DFT results

Crystal	Symmetry	System	Functional	Remark	Result	experiment
HfTaSe4	-	two-dimensional crystal	WC	-	density of states within about 0.2 eV of the Fermi level 0.363 states/eV per atom	-
IrPtAl2	P4/mmm	fixed CoPtAl2 cell	r2SCAN	-	density of states within about 0.2 eV of the Fermi level 0.449 states/eV per atom; mean Fermi velocity 4.616 10⁵ m/s	-
MgAg4Cd2Sn	R-3m	-	PBE+D3	-	density of states within about 0.2 eV of the Fermi level 0.271 states/eV per atom	-
Li2NbSe2	P-4m2	fixed Li2CrSe2 cell	WC	-	density of states within about 0.2 eV of the Fermi level 1.049 states/eV per atom	-
Sn3SiGe2	Imm2	(001) biaxial strain, ε = -1%	PBEsol	doubtful	density of states within about 0.2 eV of the Fermi level 0.086 states/eV per atom	-
Hf2Zr3Al	R32	-	WC	-	density of states within about 0.2 eV of the Fermi level 0.894 states/eV per atom	-
CaCu5-type LaCo5	-	uniaxial [1-100] strain of -1.5%	PBEsol	-	density of states within about 0.2 eV of the Fermi level 1.562 states/eV per atom; spin polarisation near the Fermi level -79.41 %; largest spin moment on one atom 1.452 μB; energy relative to the unstrained cell 0.772 meV/atom; uniaxial stress, positive in tension -1.391 GPa	unstrained LaCo5 (P6/mmm): ordered moment = 1.6 μB (for Co, 293 K, time-of-flight neutron powder diffraction)
L12 VPt3	-	-	LDA	-	density of states within about 0.2 eV of the Fermi level 1.059 states/eV per atom; mean Fermi velocity 2.721 10⁵ m/s; spin polarisation near the Fermi level 72.72 %; shear modulus (Hill average) 131.0 GPa; Young's modulus (Hill average) 342.1 GPa; elastic constant C11 421.3 GPa	-
ScNbCS	R3m	-	LAK	-	density of states within about 0.2 eV of the Fermi level 0.263 states/eV per atom; mean Fermi velocity 3.223 10⁵ m/s	-
MnFeCo2Ni4	Pmm2	-0.5% biaxial strain in the (010) plane	PBE	-	density of states within about 0.2 eV of the Fermi level 0.896 states/eV per atom; spin polarisation near the Fermi level -30.27 %; largest spin moment on one atom 3.241 μB; energy relative to the unstrained cell 0.415 meV/atom; mean in-plane stress, positive in tension -1.166 GPa	-
Fe3CoB4	Imm2	-	revPBE	-	density of states within about 0.2 eV of the Fermi level 0.518 states/eV per atom; spin polarisation near the Fermi level -57.84 %; largest spin moment on one atom 1.713 μB	-
rhombohedral Sb	-	(0001) biaxial strain, ε = +2.4%	r2SCAN	doubtful: the k-mesh, or the interpolation on it, may be too coarse	density of states within about 0.2 eV of the Fermi level 0.054 states/eV per atom	-
TaRuCo2	P4/mmm	shear strain of +3% between the [001] and [110] directions	PBE	-	density of states within about 0.2 eV of the Fermi level 1.085 states/eV per atom; mean Fermi velocity 3.099 10⁵ m/s; energy relative to the unstrained cell 6.260 meV/atom; shear stress 5.182 GPa	-
Co3Cu3Sn2	Amm2	-4.5% biaxial strain in (001), no Poisson relaxation	PBEsol	-	density of states within about 0.2 eV of the Fermi level 0.806 states/eV per atom; spin polarisation near the Fermi level -29.91 %; largest spin moment on one atom 0.640 μB; energy relative to the unstrained cell 75.07 meV/atom; mean in-plane stress, positive in tension -23.18 GPa	-
Cd2SeTe	R-3m	fixed Sn2SeTe cell	BLYP	-	density of states within about 0.2 eV of the Fermi level 0.438 states/eV per atom; mean Fermi velocity 3.208 10⁵ m/s	-
Ba2Cu2PSb	P-6m2	+2% biaxial strain in the (0001) plane	PBE+D4	doubtful	density of states within about 0.2 eV of the Fermi level 0.168 states/eV per atom	-
Cr2HF	P-4m2	1.5 GPa	r2SCAN	not the ground state	density of states within about 0.2 eV of the Fermi level 0.835 states/eV per atom; mean Fermi velocity 1.896 10⁵ m/s; spin polarisation near the Fermi level 64.62 %; largest spin moment on one atom 2.967 μB	-
Ni3Cu5	P2/m	-	LDA	doubtful	density of states within about 0.2 eV of the Fermi level 0.848 states/eV per atom	-
alpha-Co	P63/mmc	(0001) biaxial strain, ε = +2.4%	PBEsol	-	density of states within about 0.2 eV of the Fermi level 0.862 states/eV per atom; spin polarisation near the Fermi level -62.43 %; largest spin moment on one atom 1.608 μB; energy relative to the unstrained cell 17.33 meV/atom; mean in-plane stress, positive in tension 10.96 GPa	unstrained Co (P63/mmc): ordered moment = 1.72 μB (for Co, 0 K, neutron diffraction)
Hf3Zr2N5	R-3m	uniaxial [1-100] strain of +2%	PBEsol	-	density of states within about 0.2 eV of the Fermi level 0.322 states/eV per atom; energy relative to the unstrained cell 5.017 meV/atom; uniaxial stress, positive in tension 7.124 GPa	-
Mg2GeZnS4	P4mm	+4.5% shear strain between [100] and [001]	TPSS	doubtful: the cells may differ in a second way, such as a distortion that only some of them made, so their differences needn't come from the stated change	density of states within about 0.2 eV of the Fermi level 0.031 states/eV per atom	-
FeB-type ZrSi	-	(001) biaxial strain, ε = -1.6%	AM05	-	density of states within about 0.2 eV of the Fermi level 0.265 states/eV per atom	-
CoVO4	Cmmm	-	r2SCAN	-	density of states within about 0.2 eV of the Fermi level 0.362 states/eV per atom	-
Ga2NAs	R3m	-	PBE+D3(BJ)	-	density of states within about 0.2 eV of the Fermi level 0.129 states/eV per atom	-
Pb2HfRuO6	P4/mmm	-	r2SCAN	-	density of states within about 0.2 eV of the Fermi level 0.233 states/eV per atom; spin polarisation near the Fermi level -87.61 %; largest spin moment on one atom 1.210 μB	-
Hf2TiN3	P-3m1	(0001) biaxial strain, ε = -3%	vdW-DF-cx	-	density of states within about 0.2 eV of the Fermi level 0.316 states/eV per atom	-
HfTaAlC	P-3m1	-	r2SCAN	-	density of states within about 0.2 eV of the Fermi level 0.300 states/eV per atom	-
A15 V3Ga	Pm-3n	-	PBEsol	-	density of states within about 0.2 eV of the Fermi level 1.854 states/eV per atom	-
WHfCSi	R3m	-	PBEsol	doubtful	density of states within about 0.2 eV of the Fermi level 0.391 states/eV per atom	-
L12 PdCu3	Pm-3m	(001) biaxial strain, ε = -4.5%	revPBE	-	density of states within about 0.2 eV of the Fermi level 0.346 states/eV per atom; mean Fermi velocity 7.195 10⁵ m/s	-
PtPd3Ge4	Pm	-	PBEsol	-	density of states within about 0.2 eV of the Fermi level 0.291 states/eV per atom	-
HfFeGe	P-62m	-	PBE	-	density of states within about 0.2 eV of the Fermi level 0.570 states/eV per atom	-